Calculated properties

* wolframite-type MgMoO4 [P2/c], Ag substituting for Mo, 25% Ag: HSE06 calculated largest gap near E_F 1.137 eV, calculated gap between the highest occupied and lowest unoccupied levels 0.717 eV, total magnetization of the cell 1 μ_B, largest single-site spin moment (m_max) 0.495 μ_B; vs expt.: undoped MgMoO4 (C2/m): band gap = 4.97 eV (single crystal, optical absorption edge)